DFT results

We ran PET-OMat-S (machine-learned potential) on monoclinic MnSeTe (P21/c) (+2.4% uniaxial strain along [001]) and found that its atomic volume is 19.4 Å³/atom.

In experiments on Cs2KAgF6 (Fm-3m), the volume is 19.31 Å³/atom (diffraction). When Cs2KAgF6 (Fm-3m) is calculated with PBE+D4, the atomic volume is 20.4 Å³/atom.

We ran DFT (r2SCAN) on Hf2Ti3MoN6 (Cm) and found that its atomic volume is 10.4 Å³/atom.

When orthorhombic TiSnSr2O6 (Pmm2) is calculated with MACE-MPA-0 (machine-learned potential), the atomic volume is 13.1 Å³/atom.

When trigonal NbZrHfN3 (P3m1) (+1.5% biaxial strain in the (0001) plane) is calculated with PET-OMat-S (machine-learned potential), the atomic volume is 11.8 Å³/atom.

We ran DFT (PBEsol) on CdMnS2 (Cm) and found that its atomic volume is 22.3 Å³/atom.

We ran WC on tetragonal ordered GaP0.2As0.8 (I-4) and found that its atomic volume is 22.5 Å³/atom.

When beta-Ge3N4 (P63/m) is calculated with DFT (PBE), the atomic volume is 13.0 Å³/atom.

Measurements on La2O3 (Ia-3) find a volume of 18.62 Å³/atom (diffraction). When A-type La2O3 is calculated with MACE-MPA-0 (machine-learned potential), the atomic volume is 16.5 Å³/atom.

When tetragonal SrK2H2Br2 (P4/mmm) (at 8 GPa) is calculated with PBE+D3, the atomic volume is 23.6 Å³/atom.

When MgHg2S2Se (P3m1) is calculated with SevenNet-l3i5 (machine-learned potential), the atomic volume is 27.0 Å³/atom.

We ran DFT-LDA on tetragonal Na3AsS4 (P-421c) (at 3 GPa) and found that its atomic volume is 18.7 Å³/atom.